DFT results

DFT (r2SCAN) run on Ag3PS4 (space group Pmn21), V substituting for P, 1 in 4 finished: substitutional energy = -1.81 eV
DFT (r2SCAN) run on monoclinic Ca5ZnO6 (space group C2/m, #12), (010) facet, film thickness 10.0 Å finished: electron affinity (EA) = 1.10 eV
MACE-MPA-0 (machine-learned potential) run on triclinic BaLa8Ir4 (space group P-1, #2), neutral point defect v_{Ir} (site 1 of 2), 26-atom cell, μi = μi(pure element) finished: E_f = 2.25 eV
PET-OMat-S (machine-learned potential) run on monoclinic ZrMo3C2N2 (space group C2/m, #12) finished: bulk modulus K = 280 GPa
SCAN run on cooperite (PtS), point defect Ag_{Pt}, 1/16 substitution (remark: doubtful: it includes the strain energy of another functional's geometry) finished: substitutional energy = 1.44 eV
DFT (r2SCAN) run on cubic NbMo15 (space group Pm-3m, #221), neutral point defect v_{Mo} (site 4 of 4), supercell of 32 atoms finished: density of states within about 0.4 eV of the Fermi energy = 0.567 states/eV per atom
DFT-PBEsol run on trigonal Fe2Co (space group P-3m1, #164), (11-20) facet, film thickness 7.9 Å finished: surface energy γ = 2.80 J/m²
DFT (LDA) run on alpha′-Ag3In, point defect Bi_{Ag}, 1/24 substitution (remark: doubtful: it includes the strain energy of another functional's geometry) finished: substitutional energy = 1.07 eV
MS0 run on tetragonal Al2AsBi (space group I-42d, #122), (110) facet, film thickness 6.4 Å finished: electron affinity (EA) = 4.80 eV
DFT (LDA) run on trigonal RhPt4Cu7 (space group P-3m1, #164), point defect Al_{Pt} (site 2 of 2), doped with 25% aluminum finished: density of states within about 0.4 eV of the Fermi energy = 0.565 states/eV per atom
DFT (r2SCAN) run on triclinic In4Hf3O12 (space group P1, #1) finished: CBM effective mass = 0.34 m0
optB88-vdW run on orthorhombic HfSe5 (space group Cmcm, #63) finished: ΔHf = -0.69 eV atom⁻¹
DFT (LDA) run on triclinic Cd3Hg3SeTe5 (space group P1, #1), neutral point defect v_{Hg} (next to 4 Te), 24-atom cell, μi = μi(pure element) (remark: doubtful: it includes the strain energy of another functional's geometry) finished: E_f = 2.28 eV
hybrid DFT (HSE06) run on rhombohedral Sc4Ni2ZnGa (space group R-3m, #166), (10-10) facet, film thickness 5.3 Å finished: calculated electronic band gap = 0.00 eV
DFT (LDA) run on rhombohedral ZnTe (space group R-3m, #166) finished: atomic volume = 26.3 Å³ per atom [expt.: ZnTe (F-43m): volume 28.08 Å³/atom (diffraction)]
HSE06+D3(BJ) run on monoclinic Hf2ZrTiSe8 (space group C2/m, #12), point defect In_{Hf}, 1/8 substitution finished: calculated largest energy gap near the Fermi level = 0.758 eV, calculated E_gap (HOMO-LUMO) = 0.000 eV